First-principles data

alpha-titanium by r2SCAN (remark: without LO-TO splitting) → highest zone-center phonon frequency 172 cm-1
rutile tungsten dioxide, at p = 2.5 GPa by PBEsol → volume 11 Å³/atom; vs expt.: WO2 (P21/c) at ambient pressure: volume = 11.09 Å³/atom (diffraction)
YIn4N5 (space group I4/m), -1.5% isotropic strain within the (001) plane by r2SCAN → hole mass (harmonic mean over directions) 0.712 m_e, energy relative to the unstrained cell 6.608 meV/atom, mean in-plane stress, positive in tension -5.341 GPa
HfZrTiGeO8 (space group I-4), uniaxial strain ε = +1.5% along [001] by mBJ → computed smallest direct gap 4.438 eV
In4Ga2P5As (space group Pm), +2% isotropic strain within the (100) plane by PET-OMAD-S (machine-learned potential) → energy relative to the unstrained cell 5.079 meV/atom, mean in-plane stress, positive in tension 1.683 GPa
CdZnSSe (space group P3m1), +1.2% uniaxial strain along [0001] by LDA → lowest optical phonon at the zone centre (negative if imaginary) 45.60 cm⁻¹
ordered HfSe0.75S1.25, freestanding sheet, ε_biax = +1.2% in plane by PBEsol → electron affinity 5.2 eV
orthorhombic zinc silicon nitride, (010)-plane biaxial strain: +2.4%, cell clamped out of plane by TASK → computed band gap 4.2 eV
PdF2-type magnesium fluoride, at p = 5 GPa by PBEsol → mean electron effective mass 0.50 m_e
W2PtNi (space group Pmmm) by PBE → volume 15 Å³/atom
VSnSSe3, freestanding sheet by revPBE → density of states within about 0.2 eV of the Fermi level 0.458 states/eV per atom, spin polarisation near the Fermi level 56.34 %, largest spin moment on one atom 0.917 μB
HfSiO4 (space group I41md) by PBEsol → mean electron effective mass 1.30 m_e